Computed values

Experiment gives NbSe2 (R3m) a volume of 21.62 Å³/atom (diffraction). According to HSE06+D3(BJ), 3R-NbSe2 in R3m has a V/N of 20.2 Å³ per atom.